Calculated properties

1. AsLi2PSr in No. 107: r2SCAN atomic volume 19.5 Å³ per atom
2. TiNbPb2As2 in P4mm: HSE06 atomic volume 21.0 Å³ per atom
3. CoGe2Zr2 in No. 12, at 20 GPa: PBEsol atomic volume 14.9 Å³ per atom
4. Al2Mg3P4 in No. 15, at 1.5 GPa: HSE06 atomic volume 19.3 Å³ per atom
5. MgNi2Te3 in No. 182, -0.8% biaxial strain in the (0001) plane: HISS atomic volume 20.3 Å³ per atom
6. AlNb8 in No. 139: r²SCAN+SOC atomic volume 17.8 Å³ per atom
7. rutile WO2 in P42/mnm, +1% biaxial strain in the (100) plane: SCAN atomic volume 11.1 Å³ per atom; vs experiment: unstrained WO2 (P21/c): volume = 11.09 Å³/atom (diffraction)
8. O2PbS2SrZn2 in No. 156: rev-vdW-DF2 atomic volume 19.4 Å³ per atom
9. SrAg2SnS4 in I222, -1.6% uniaxial strain along [010]: MS0 atomic volume 24.5 Å³ per atom
10. Ba3OSi in No. 221: MACE-MPA-0 (machine-learned potential) atomic volume 31.1 Å³ per atom
11. AuCoIn6NiPd in No. 6, -3% biaxial strain in the (001) plane: r2SCAN atomic volume 18.8 Å³ per atom
12. C6H10Cl4N4Ni in P-1: HSE06+D3 atomic volume 12.4 Å³ per atom
13. Co4Ga3Al in R-3m, at 3 GPa: HSEsol atomic volume 10.9 Å³ per atom
14. Co2PbV in No. 225: LDA atomic volume 13.3 Å³ per atom
15. Ge2Si2Sn in No. 44: PBEsol atomic volume 23.7 Å³ per atom
16. Cr3NPt in No. 115: r2SCAN atomic volume 12.4 Å³ per atom
17. LaRuGe in P4/nmm: HSE06 atomic volume 22.1 Å³ per atom
18. Hg2Te5Zn3 in No. 160: Stillinger-Weber (force field) atomic volume 30.4 Å³ per atom
19. Cu2Pd6Zn in No. 69: PBEsol atomic volume 13.7 Å³ per atom
20. TaRu in P4/mmm: r2SCAN atomic volume 15.8 Å³ per atom; vs experiment: volume = 15.37 Å³/atom (diffraction)
21. Ru2Sb3 in No. 167: HSE06 atomic volume 21.2 Å³ per atom
22. Al4CoIrRh in No. 38, +1% biaxial strain in the (001) plane: PBEsol atomic volume 14.2 Å³ per atom
23. Cd5Se4SnTe2 in No. 25: PET-OMAD-S (machine-learned potential) atomic volume 24.8 Å³ per atom
24. MgZnPt6 in Fm-3m, -0.8% biaxial strain in the (111) plane: HSE06 atomic volume 14.7 Å³ per atom
25. Ag2Ba2SeTe2 in No. 12: HSE06 atomic volume 35.0 Å³ per atom
26. CuI2 in C2/m: rev-vdW-DF2 atomic volume 30.8 Å³ per atom
27. delafossite CuLaO2, +1.6% biaxial strain in the (10-10) plane: PBEsol+D3(BJ)-ATM atomic volume 17.7 Å³ per atom; vs experiment: unstrained CuLaO2 (R-3m): volume = 18.10 Å³/atom (diffraction)
28. MgZrSe2 in P63/mmc: PBEsol atomic volume 19.8 Å³ per atom
29. C6H8N2O3 in No. 15: PET-OMAD-S+D3(BJ) (machine-learned potential) atomic volume 8.5 Å³ per atom; vs experiment: volume = 9.15 Å³/atom (120 K, diffraction)
30. violarite (FeNi2S4) in No. 227: PBEsol atomic volume 14.2 Å³ per atom; vs experiment: volume = 15.14 Å³/atom (diffraction)
31. Ga6NP5 in No. 156: PET-OMat-S (machine-learned potential) atomic volume 19.3 Å³ per atom
32. AlIn2N4P in No. 6: r2SCAN atomic volume 13.9 Å³ per atom